compound; space group; case; functional; least direct gap by G0W0 from r2SCAN [eV]; excess of the least direct gap over the band gap by G0W0 from r2SCAN [eV]; measured
InBaLiSb2; #119; start: r²SCAN; G0W0 from r²SCAN; 0.69; 0.09; -
ZrHfSe2S2; #156; -; G0W0 from r²SCAN; 2.32; 0.68; -
cubic perovskite barium zirconium trisulfide; -; -; G0W0 from r²SCAN; 1.94; 0.43; BaZrS3 (distorted perovskite, Pnma): band gap = 1.81 eV (ceramic, 300 K, photoluminescence)
Au2SiS4; #12; start: r²SCAN; G0W0 from r²SCAN; 1.75; 0.02; -
NaClO3; P213; start: r²SCAN; G0W0 from r²SCAN; 9.71; 0.00; -
dicesium selenide; #61; start: r²SCAN; G0W0 from r²SCAN; 3.55; 0.08; -
Al2BeSiP4; #7; start: r²SCAN; G0W0 from r²SCAN; 2.63; 0.22; -
AlInSb2; #122; start: r²SCAN; G0W0 from r²SCAN; 1.42; 0.00; -
In2BaPo4; #97; start: r²SCAN; G0W0 from r²SCAN; 1.64; 0.54; -
Si9Sb; R3m; start: r²SCAN; G0W0 from r²SCAN; 1.98; 0.87; -
Be2MgAs2; #164; start: r²SCAN; G0W0 from r²SCAN; 3.48; 2.05; -
HgRb2O2; #139; start: r²SCAN; G0W0 from r²SCAN; 4.52; 0.13; -
caesium triborate; #9; start: r²SCAN; G0W0 from r²SCAN; 8.65; 0.16; CsB3O5 (P212121): optical gap = 7.42 eV (absorption edge)
BaSi2S5; P31m; -; G0W0 from r²SCAN; 4.25; 0.09; -
BiYTe3; #166; start: r²SCAN; G0W0 from r²SCAN; 1.53; 0.28; -
PbCl2-type barium difluoride; -; -; G0W0 from r²SCAN; 10.93; 0.00; BaF2 (fluorite, Fm-3m): smallest direct gap = 11.0 eV (single crystal, Γ15-Γ1 interband transition, above exciton peak, reflection spectra)